Simulation summary

[PBEsol, at 300 K with vibrations] ScNi2Al (Fm-3m): atomic volume at 300 K with phonon contributions (PBEsol) = 13.55 A^3/atom
[PBEsol, at 300 K with vibrations] NaCl-type tin antimonide: atomic volume at 300 K with phonon contributions (PBEsol) = 28.61 A^3/atom [expt.: volume = 28.79 Å³/atom (diffraction)]